Formula	Symmetry	System	Theory	Remark	Result	measured
Rh2In3	P-3m1, No. 164	-0.8% uniaxial strain along [0001]	LDA	-	atomic volume 18 Å³/atom	-
Heusler TiFe2Sn	-	-	BEEF-vdW	-	lowest zone-center optical phonon frequency (negative if imaginary) 228.3 cm^-1	-
LuTaO4	I41/a, No. 88	-	HSE06	-	theoretical lowest direct band-gap energy E_dir 6.057 eV	-
Hf3MoC2Si2	P3m1, No. 156	-	r2SCAN	-	ab-plane electron-phonon resistivity at 300 K 31.62 μΩ-cm; phonon contribution to the c-axis resistivity at 300 K 66.66 μΩ-cm; λ 0.547; mean free path le of conduction electrons at 300 K 4.994 nm	-
LaMnFeGe2	I-4m2, No. 119	-	PBEsol	-	theoretical VBM–CBM gap 0.0 eV	-
Na3TeF	Pm-3m, No. 221	-	PBEsol	-	theoretical VBM–CBM gap 2.2 eV	-
cubic Cs2NaAlF6	-	+1% biaxial strain in the (001) plane	HSE06	-	theoretical VBM–CBM gap 9.0 eV	-
CaAl2Si2-type BaCd2As2	P-3m1, No. 164	-	PBEsol	-	lowest zone-center optical phonon frequency (negative if imaginary) 54.72 cm^-1; in-plane (⊥ c) lattice thermal conductivity at 300 K 4.011 W/mK	thermal conductivity 2.83 W/(m K) (polycrystal, 295 K, laser flash)
Ag2B2SeTe3	C2	-	PBEsol	doubtful	static dielectric constant κ 13	-
GaAl2BAs4	R3m	on the lattice of GaAl2BP4	r2SCAN+SOC	-	theoretical lowest direct band-gap energy E_dir 0.724 eV	-
Ti2CO	R3m, No. 160	-	LDA+U	-	DOS within ~0.2 eV of EF 0.178 states/eV per atom; average vF 2.728 10⁵ m/s	-
RhAu	P4/mmm, No. 123	-	LDA	-	atomic volume 15 Å³/atom	-
FeCoNi2	P4/mmm	-	PBEsol	-	longitudinal wave velocity of the polycrystalline aggregate 6.476 km s⁻¹; S-wave velocity of the polycrystalline material 3.553 km s⁻¹; Debye temperature derived from elastic moduli 537.2 K	-
LaYPt2	Amm2, No. 38	+0.8% biaxial strain in the (001) plane	r2SCAN	-	lowest zone-center optical phonon frequency (negative if imaginary) 64.44 cm^-1	-
Cd7S5Te2	R3m, No. 160	-	r2SCAN	without LO-TO splitting	highest Γ-point phonon frequency 290 cm^-1	-
CdLu2SiO6	R-3, No. 148	-	HSE06	-	calculated density 8.443 g/cm³; nearest-neighbor distance averaged over all atoms 1.924 angstrom; unit cell dimension a 5.537 angstrom; unit-cell edge length c 13.03 angstrom; average nearest-neighbor distance at the 3-coordinate Lu site 2.179 angstrom	-
rhombohedral BN	-	+1.5% biaxial strain in the (0001) plane	PBEsol on HSE06 bands + SOC	-	μe at 300 K (⊥ strained plane) 171.4 cm²/(V s); hole mobility at 300 K averaged over x, y and z 127.9 cm²/(V s); hole mobility at 300 K averaged over directions in the strained plane 178.1 cm²/(V s); out-of-plane hole mobility at 300 K (normal to the strain plane) 27.43 cm²/(V s)	BN (cubic, F-43m): hole mobility 500 cm²/(V s) (300 K, p-type, acceptor concentration 5e18 cm-3); unstrained BN (cubic, F-43m): electron mobility 200 cm²/(V s) (300 K)
NiSi	Pmmn	-	r2SCAN	-	maximum first-shell Si–neighbour separation r_max 2.646 angstrom	-
Sr3VBiO8	R3m, No. 160	-	TM	-	me* 0.33 mₑ	-
Y2ScCu3	P4/mmm, No. 123	-	r2SCAN	-	formation energy from the elements -0.2 eV atom⁻¹	-
Be2SnSiP4	I-4, No. 82	+3% biaxial strain in the (001) plane	r2SCAN	-	static dielectric constant κ 11	-
BaBeGeO4	Cm, No. 8	-	DD-PBE0	-	theoretical lowest direct band-gap energy E_dir 7.253 eV	-
V3Se2	I4/mmm, No. 139	on the lattice of V3S2	r2SCAN+rVV10	-	theoretical VBM–CBM gap 0.0 eV	-
Zr3Sn	Cmcm, No. 63	-	PBEsol	without LO-TO splitting	highest Γ-point phonon frequency 207 cm^-1	-